Q: What does AFQMC on the volume (with the RPA's size correction and r2SCAN's curve) give for AlSiO₃ in #162?
A: The equilibrium volume V_0 from auxiliary-field QMC is 10.79 Å³ per atom and the B_AFQMC is 157.8 GPa.

In experiments on AgGaTe2 (I-42d), the volume is 29.51 Å³/atom (diffraction) and the bulk modulus is 35.7 GPa (chalcopyrite).
Q: What does AFQMC on the volume (with the RPA's size correction) give for chalcopyrite silver gallium telluride?
A: The equilibrium volume V_0 from auxiliary-field QMC is 30.12 Å³ per atom, the relative AFQMC correction to the equilibrium volume is -2.0 % and the B_AFQMC is 49 GPa.

Q: What does AFQMC on the volume (with the RPA's size correction) give for NaLuTi₂O₆ in #31?
A: The equilibrium volume V_0 from auxiliary-field QMC is 10.81 Å³ per atom and the relative AFQMC correction to the equilibrium volume is 0.4 %.

In experiments on RbInMo2O8 (P-3m1), the volume is 18.62 Å³/atom (diffraction).
Task: estimate the AFQMC on the volume (with the RPA's size correction) result for RbInMo2O8 in P-3m1.
Answer: equilibrium volume V_0 from auxiliary-field QMC 18.52 Å³ per atom and relative AFQMC correction to the equilibrium volume -1.4 %

As measured, MgGeO3 (R-3) has a volume of 9.67 Å³/atom (diffraction) and a bulk modulus of 195 GPa (ilmenite).
Q: What does AFQMC on the volume (with the RPA's size correction) give for ilmenite-type magnesium metagermanate?
A: The equilibrium volume V_0 from auxiliary-field QMC is 9.72 Å³ per atom, the relative AFQMC correction to the equilibrium volume is 0.2 % and the B_AFQMC is 186 GPa.

Measurements on ZnGa2Te4 (alloy, I-42m) find a bulk modulus of 39.8 GPa (295 K, diamond-anvil X-ray diffraction to 12.1 GPa).
Q: What does AFQMC on the volume (with the RPA's size correction) give for defect chalcopyrite ZnGa2Te4 in I-4?
A: The equilibrium volume V_0 from auxiliary-field QMC is 30.14 Å³ per atom, the relative AFQMC correction to the equilibrium volume is 0.2 % and the B_AFQMC is 38 GPa.

Q: What does AFQMC on the volume (with the RPA's size correction) give for pseudobrookite-type Sc₂TiO₅?
A: The equilibrium volume V_0 from auxiliary-field QMC is 12.43 Å³ per atom, the relative AFQMC correction to the equilibrium volume is -0.5 % and the B_AFQMC is 166 GPa.

Task: estimate the AFQMC on the volume (with the RPA's size correction) result for Rb₃Au₂Br in #123.
Answer: equilibrium volume V_0 from auxiliary-field QMC 34.01 Å³ per atom, relative AFQMC correction to the equilibrium volume -2.2 % and B_AFQMC 18.7 GPa

Q: What does AFQMC on the volume (with the RPA's size correction) give for Hg3BeTe4 in I-42m?
A: The equilibrium volume V_0 from auxiliary-field QMC is 30.63 Å³ per atom, the relative AFQMC correction to the equilibrium volume is -1.3 % and the B_AFQMC is 54 GPa.

Q: What does AFQMC on the volume (with the RPA's size correction) give for scheelite-type barium tungstate in #88?
A: The equilibrium volume V_0 from auxiliary-field QMC is 16.54 Å³ per atom and the relative AFQMC correction to the equilibrium volume is -1.7 %.

Q: What does AFQMC on the volume (with the RPA's size correction) give for Zn2ScSbO6 in R3?
A: The equilibrium volume V_0 from auxiliary-field QMC is 11.06 Å³ per atom and the relative AFQMC correction to the equilibrium volume is -0.3 %.

Q: What does AFQMC on the volume (with the RPA's size correction and r2SCAN+rVV10's curve) give for ordered Mg₀.₅Cd₀.₅S in #115?
A: The equilibrium volume V_0 from auxiliary-field QMC is 23.64 Å³ per atom and the B_AFQMC is 62 GPa.

Q: What does AFQMC on the volume (with the RPA's size correction) give for MgAl₂SiN₄ in #121?
A: The equilibrium volume V_0 from auxiliary-field QMC is 10.58 Å³ per atom, the relative AFQMC correction to the equilibrium volume is 0.9 % and the B_AFQMC is 195 GPa.

Experiment gives CsSnCl3 (Pm-3m) a volume of 33.35 Å³/atom (diffraction).
Q: What does AFQMC on the volume (with the RPA's size correction and r2SCAN+rVV10's curve) give for cubic perovskite cesium tin trichloride?
A: The equilibrium volume V_0 from auxiliary-field QMC is 33.88 Å³ per atom and the B_AFQMC is 28 GPa.